Simulation summary

Hf5N6Nb (No. 12), (100)-oriented surface, film 14.2 angstroms in thickness; PBEsol; surface energy per unit area: 3.03 J m⁻²
B1 NY, (110)-oriented surface, film 6.9 angstroms in thickness; r2SCAN; conduction band minimum below the vacuum level: 1.68 eV
HfSSe (No. 11), isolated sheet, 3L; rSCAN; conduction band minimum below the vacuum level: 5.10 eV
Al4CuRu (No. 166); vdW-DF2; density of states within about 0.2 eV of the Fermi energy: 0.373 states/eV per atom
NbPdSi (No. 62), (001)-oriented surface, film 15.0 angstroms in thickness; PET-OMAD-S (machine-learned potential); surface energy per unit area: 2.34 J m⁻²
Al2AsBi3Ga2 (No. 42); PET-OMat-S (machine-learned potential); bulk modulus: 42 GPa
HfLa4O14Zr3 (No. 166); r2SCAN; effective mass of electrons: 1.10 m_0
CuPt-ordered In2PAs (R3m), (11-20) surface, 6.3 Å film; PBEsol; conduction band minimum below the vacuum level: 4.61 eV
NaAlSi (P4/nmm), (100) surface, 8.2 Å film; PBE+D3(BJ) (remark: doubtful: it includes the strain energy of another functional's geometry); surface energy per unit area: 0.89 J m⁻²
Sc3GaAl2N6 (P1), Hg substituting for Al (site 1 of 2), 1 in 4; r²SCAN0; calculated largest Eg near the Fermi energy: 1.764 eV; calculated HOMO-LUMO gap: 0.000 eV
monoclinic AlNbO4 (C2/m), (100) surface, 11.6 Å film; PBEsol; ionization potential (IP): 7.72 eV
AlN (Fm-3m); SevenNet-0 (machine-learned potential); average volume per atom: 8.4 A^3/atom [expt.: AlN (P63mc): volume 10.43 Å³/atom (diffraction)]
NbTa (No. 221); optB88-vdW; S-wave velocity of the polycrystalline material: 1.829 km/s; ΘD (elastic): 234.6 K [expt.: NbTa (alloy, Im-3m): Debye temperature 260 K (calorimetric, low-temperature specific heat)]
perovskite F3KMg, neutral Mg-site vacancy, supercell size: 40 atoms; PW91; net magnetic moment of the simulation cell (spin only): 1.986 μ_B; highest spin magnetic moment among all atomic sites: 0.238 μ_B
ClPPbTa (No. 156), isolated sheet, 3L; PBE+D3(BJ); density of states within about 0.2 eV of the Fermi energy: 0.353 states/eV per atom
C3GeSi4 (No. 38); r²SCAN+rVV10; density of states within about 0.4 eV of the Fermi energy: 0.098 states/eV per atom
BiLi2NbO6 (No. 148); PBEsol; calculated largest Eg near the Fermi energy: 1.455 eV; calculated HOMO-LUMO gap: 1.455 eV
AlCu2InO4 (No. 164), (11-20)-oriented surface, film 6.2 angstroms in thickness; HSEsol; conduction band minimum below the vacuum level: 3.88 eV
FeO6Sr2Ti (No. 123), In substitutional on Ti, 1 out of 4; PBEsol; density of states within about 0.4 eV of the Fermi energy: 0.119 states/eV per atom; DOS spin polarization near EF: -32.32 %; net magnetic moment of the simulation cell (spin only): 13.93 μ_B; highest spin magnetic moment among all atomic sites: 2.559 μ_B
Ta2O5 (Cmmm), neutral Ta vacancy, 28-atom cell; PBEsol; average outward breathing displacement of the defect's nearest neighbours: -0.090 Å; largest displacement of a host atom: 1.287 Å
Al4As2PSb (No. 65); PBEsol; average volume per atom: 18.7 A^3/atom
rock-salt CaSe, (001)-oriented surface, film 8.9 angstroms in thickness; HSE06@PBE; conduction band minimum below the vacuum level: 1.94 eV [expt.: CaSe (Fm-3m): electron affinity 2.32 eV (temperature dependence of conductivity and thermionic emission)]
AlN3Sc2 (No. 71), (001)-oriented surface, film 18.5 angstroms in thickness; LDA; calculated Eg (direct): 0.667 eV
P-AuBr, isolated sheet, 3L; HSE06@PBE; calculated energy band gap: 2.51 eV